Crystal & Symmetry & Theory & Remark & Top optical phonon [cm⁻¹] & experimental value \\
\hline
cubic diamond (C) & - & AM05 & without LO-TO splitting & 1313 & highest zone-centre phonon = 1332 cm⁻¹ (diamond, single crystal, Raman) \\
Fe$_{2}$MgO$_{4}$ & Imma, No. 74 & optB88-vdW & without LO-TO splitting & 617 & - \\
corundum-type Ta$_{2}$Mg$_{4}$O$_{9}$ & P$\bar{3}$c1, No. 165 & AM05 & without LO-TO splitting & 804 & highest zone-centre phonon = 823 cm⁻¹ (powder, 84 K, Raman scattering) \\
rock-salt LiCl & Fm$\bar{3}$m, No. 225 & optB88-vdW & without LO-TO splitting & 194 & LiCl (Fm-3m): highest zone-centre phonon = 201 cm⁻¹ (film, far-infrared transmission) \\
delafossite InCuO$_{2}$ & R$\bar{3}$m, No. 166 & r²SCAN+D3 & without LO-TO splitting & 679 & highest zone-centre phonon = 678 cm⁻¹ (3-layer polytype, powder, Raman) \\
hcp Mg & P63/mmc & optB86b-vdW & without LO-TO splitting & 246 & highest zone-centre phonon = 7.23 THz, or 241 cm⁻¹ (hcp, 290 K, Γ3+ mode, from force-constant fit to measured phonon data) \\
ZrRb$_{2}$F$_{6}$ & P$\bar{3}$m1, No. 164 & revPBE+D3 & without LO-TO splitting & 552 & - \\
gurimite (V$_{2}$Ba$_{3}$O$_{8}$) & - & vdW-DF-cx & without LO-TO splitting & 854 & - \\
rock-salt LaS & Fm$\bar{3}$m, No. 225 & optB86b-vdW & without LO-TO splitting & 265 & - \\
Li2ZrF6 & P-31m & PBE0 & without LO-TO splitting & 580 & - \\
1T-TiSe2 & P-3m1 & optB86b-vdW & without LO-TO splitting & 297 & - \\
rock-salt CaO & - & RPBE & without LO-TO splitting & 235 & highest zone-centre phonon = 295 cm⁻¹ (infrared dielectric response) \\